DFT results

[HSE06 hybrid DFT] praseodymium oxysulfide [P3̄m1] (remark: 4f levels left out): theoretical lowest direct bandgap = 4.52 eV, theoretical E_gap with SO coupling = 3.86 eV
[r2SCAN meta-GGA] TcY₁₁F₃₆ [P1]: volumetric mass density = 5.31 g/cc, energy above the convex hull of competing phases = 53 meV atom⁻¹, cohesive energy = 5.98 eV per atom
[DFT-LDA] ZrUC₂ (101̄4) [R3̄m]: vacuum work function = 2.89 eV
[r²SCAN+U] pyrochlore V₂Y₂O₇: cell volume per atom = 11.4 A^3/atom
[r2SCAN meta-GGA] Mo₅Nb₂Ti₅ (201) [C2/m]: surface energy per unit area = 2.52 J m-2
[r2SCAN meta-GGA] Ti₃Li₅O₈ [R3̄m]: cell volume per atom = 8.8 A^3/atom
[r2SCAN meta-GGA] AlZn₂V (001) [P4/mmm]: surface energy per unit area = 1.84 J m-2
[r2SCAN meta-GGA] ZrSrGeO₅ [C2/c]: shear elastic modulus = 47 GPa, Young's modulus E = 122 GPa
[r²SCAN+rVV10] SnHgAg₂Te₂Se₂ (100) [C2]: surface energy per unit area = 0.30 J m-2
[HSE06 hybrid DFT] GeSe₃ [P2₁/m]: theoretical lowest direct bandgap = 0.53 eV, theoretical E_gap with SO coupling = 0.34 eV; vs experiment: GeSe3 (amorphous): optical gap = 2.09 eV (film, PECVD, as-deposited, contains hydrogen, Tauc plot)
[r2SCAN meta-GGA] CeTc4P2 [Cmmm], (010) surface: r2SCAN molecular adsorption energy of H₂ = -0.12 eV
[r2SCAN meta-GGA] Ga₂Mo [Fddd]: formation energy = -0.10 eV per atom
[HSE06 hybrid DFT] BaAs₂P [C2/m], carriers: holes: smallest eigenvalue of the HSE06 hole effective mass tensor = 0.28 m₀, HSE06 hole effective mass along the heaviest direction = 3.02 m₀, assured hole density-of-states effective mass (HSE06) = 1.05 m₀, HSE06 hole complexity factor = 2.6, assured hole Fermi surface complexity factor (HSE06) = 2.6, minimum same-k energy spacing between the topmost valence band and the next near the valence band maximum in HSE06 = 0.62 eV
[r²SCAN+rVV10] Hg₃Se₂S [Imm2]: theoretical energy gap = 0.00 eV
[r2SCAN meta-GGA] NiY₃Si₃ [Imm2] (remark: the magnetic order is undecided): net magnetization = 0.11 μ_B/atom
[RPBE] AuPd (022̄1) [R3̄m]: surface energy per unit area = 0.94 J m-2
[r2SCAN meta-GGA] Sc₄SeS₂ (101̄7) [R3̄m]: vacuum work function = 3.11 eV
[HSE06+TS (on r²SCAN+rVV10's structures)] 1T-vanadium diselenide [P3̄m1], scheme: MBD-FI, parts: layers: HSE06+TS exfoliation energy = 31.1 meV/Å²
[r²SCAN+U] Co3O2(BO3) [Pbam]: cell volume per atom = 9.2 A^3/atom; vs experiment: volume = 9.17 Å³/atom (diffraction)
[r²SCAN+rVV10] Zn₂CdMgTe₄ [I4̄]: donor level depth EC − ED (hydrogenic model) = 21.0 meV, aB* of a hydrogen-like donor = 35.9 Å, total (electronic + ionic) dielectric constant ε0 for screening of a point charge = 9.5
[r²SCAN+rVV10] NbInSrBaO₆ [F4̄3m]: shear elastic modulus = 86 GPa, Young's modulus E = 220 GPa
[r2SCAN meta-GGA] Pd₅Ti₃ [P4/mmm]: shear elastic modulus = 48 GPa, Young's modulus E = 133 GPa
[r²SCAN+rVV10] BiAg [Pmma]: volumetric mass density = 10.81 g/cc, energy above the convex hull of competing phases = 102 meV atom⁻¹, cohesive energy = 2.74 eV per atom, DOS at the Fermi level = 0.38 per eV per atom
[r2SCAN meta-GGA] BeSnP2 [I-42d], (102) surface: surface energy per unit area = 1.04 J m-2